ZnBe3Te4 (space group P3m1) / r²SCAN / bulk modulus B<sub>0</sub>: 56 GPa
Be4BPS4 (space group R3m), (10-11) surface / r²SCAN (remark: may be polar) / E<sub>surf</sub>: 1.0 J m⁻²
NiTiF8 (space group Imm2) / r²SCAN+rVV10 / net spin moment: 0.0 μ_B/atom
monoclinic NaLiBa<sub>3</sub>Ca<sub>5</sub>B<sub>6</sub>N<sub>12</sub> (space group Cm), (11-1) face / r²SCAN (remark: may be polar) / E<sub>surf</sub>: 1.2 J m⁻²
monoclinic strontium calcium nitride (SrCaN) (space group C2/m), (201) face / r²SCAN+rVV10 / vacuum work function: 2.5 eV
monoclinic CuMg<sub>23</sub>Mo<sub>7</sub>ReN<sub>32</sub> (space group Cm) / r²SCANh / calculated SOC-corrected band gap: 2.55 eV
Pb5HfSi4O15 (space group P1), (001) surface / r²SCAN (remark: may be polar) / E<sub>surf</sub>: 0.5 J m⁻²
Zr2TeO6 (space group P21/c) / r²SCAN / density: 6.11 g cm⁻³ / formation energy ΔE<sub>cp</sub> relative to the most competing phases: 58 meV atom⁻¹ / E<sub>coh</sub>: 6.21 eV atom⁻¹
rhombohedral scandium selenide (Sc<sub>2</sub>Se<sub>3</sub>) (space group R-3m) / G0W0@r²SCAN (with r²SCAN's spin-orbit coupling added) / minimum vertical band gap from one-shot GW with spin-orbit coupling: 3.11 eV / smallest vertical gap minus band gap by single-shot GW including spin-orbit effects: 0.75 eV
hexagonal intermetallic LiAl<sub>3</sub> (space group P6<sub>3</sub>/mmc) / r²SCAN / fully quasi-harmonic mean linear thermal expansivity at T = 300 K computed with r2SCAN: 21.7 10⁻⁶/K / degree of cancellation of the positive thermal expansivity contribution by negative-γ phonon modes at T = 300 K (r2SCAN meta-GGA): 0.00 %
tetragonal copper aluminum selenide (Cu<sub>6</sub>Al<sub>19</sub>Se<sub>32</sub>) (space group P-42m) / r²SCAN / bulk modulus B<sub>0</sub>: 49 GPa
Y8Rh3Pd21 (space group Fm-3m) / r²SCAN / largest site-resolved magnetic moment: 0.71 μB / J<sub>s</sub>: 0.00 T / absolute value of the spin polarization at E<sub>F</sub>: 0.00 % / energy of the lowest non-ferromagnetic order relative to the ferromagnetic state: -5 meV per magnetic atom
tetragonal lithium copper niobium sulfide (Li<sub>2</sub>CuNbS<sub>4</sub>) (space group P-42m) / HSE06 / calculated energy gap: 3.1 eV
YAM (Y<sub>4</sub>Al<sub>2</sub>O<sub>9</sub>) / r²SCAN / electronic contribution to the dielectric constant from r2SCAN: 3.43
tetragonal BaZrTi<sub>5</sub>O<sub>3</sub>N<sub>5</sub> (space group I4/mmm) / r²SCAN / net spin moment: 0.0 μ_B/atom
W3Mo3C4 (space group P63cm), no spin / r²SCAN / calculated energy gap: 0.0 eV
rhombohedral B<sub>2</sub>O<sub>3</sub> (space group R-3) / r²SCAN+rVV10 / density: 2.27 g cm⁻³ / formation energy ΔE<sub>cp</sub> relative to the most competing phases: 64 meV atom⁻¹ / E<sub>coh</sub>: 6.75 eV atom⁻¹ [expt.: B2O3 (amorphous): density = 1.85 g/cm³ (glass); B2O3 (phase not stated): cohesive energy = 3145.7 kJ/mol (298 K, standard enthalpy of atomisation)]
rhombohedral barium tungsten oxide (Ba<sub>3</sub>W<sub>2</sub>O<sub>9</sub>) (space group R-3c), Ba-site K (KBa) / r²SCAN, against HSE06's band edges / depth of the deepest CTL from the closest band edge: 1.23 eV / acceptor charge transition level referenced to the VBM: 1.23 eV
rhombohedral ZnSn(BO<sub>3</sub>)<sub>2</sub> (space group R-3) / HSE06 / calculated smallest direct gap: 5.53 eV / calculated SOC-corrected band gap: 5.13 eV
triclinic barium iridium oxide (Ba<sub>7</sub>Ir<sub>2</sub>O<sub>13</sub>) (space group P-1) / r²SCAN / rigidity modulus: 29 GPa / E: 77 GPa
orthorhombic barium magnesium oxide (BaMgO<sub>2</sub>) (space group Cmcm), (150) face / r²SCAN / E<sub>surf</sub>: 0.8 J m⁻²
orthorhombic InS / r²SCAN+rVV10 / acceptor ionisation energy in the hydrogen-like model: 30.5 meV / acceptor Bohr radius: 15.3 Å / shallow-donor binding energy in the hydrogenic effective-mass approximation: 21.7 meV / effective donor Bohr radius a<sub>D</sub>: 21.6 Å / static relative permittivity ε<sub>r</sub> screening a point charge: 15.2
RbTaNb2O8 (space group #1) / r²SCAN+rVV10 / bulk modulus B<sub>0</sub>: 143 GPa
monoclinic Cu<sub>3</sub>HgTi<sub>24</sub>Se<sub>48</sub>I (space group Pm) / r²SCAN+rVV10 / net spin moment: 0.0 μ_B/atom
rhombohedral calcium aluminum niobium oxide (Ca<sub>2</sub>AlNbO<sub>6</sub>) (space group R3) / r²SCAN / mean atomic volume: 12 Å^3/atom
cubic Sc2O3 (space group Ia-3) / r²SCAN+rVV10 / conduction-band density of states effective mass: 1.13 m_e / density of states effective mass of holes m<sub>dh</sub>: 10.93 m_e / minimum energy separation to the next conduction band for states near the CBM: 0.45 eV / m*<sub>e</sub> along the lightest axis: 1.15 m_e / effective electron mass m<sub>n</sub>* in the direction of largest mass: 1.15 m_e / energy separation between the CBM and the opposite-spin conduction band edge: 0.00 eV
orthorhombic strontium aluminum oxide (SrAl<sub>2</sub>O<sub>4</sub>) (space group Pnma), (011) face / r²SCAN / E<sub>surf</sub>: 1.2 J m⁻²
tetragonal lanthanum cobalt germanide (LaCoGe) (space group P4/nmm) / r²SCAN / mean atomic volume: 21 Å^3/atom [expt.: volume = 20.60 Å³/atom (diffraction)]
Hf2N2IBr (space group P21/m), C on N's site / the study of a defect (r²SCAN+rVV10, against HSE06's band edges) / defect formation energy at mid-gap under the most favorable growth conditions: 2.02 eV
cubic thorium cobalt antimonide (Th<sub>3</sub>Co<sub>3</sub>Sb<sub>4</sub>) (space group I-43d) / r²SCAN / net spin moment: 0.3 μ_B/atom
tetragonal Cu<sub>4</sub>Mg<sub>8</sub>Al<sub>3</sub>SiSe<sub>16</sub> (space group P-42m) / r²SCANh / mean atomic volume: 24 Å^3/atom
orthorhombic intermetallic TiRu<sub>3</sub>Ga<sub>3</sub> (space group Cmcm) / r²SCAN / bulk modulus B<sub>0</sub>: 205 GPa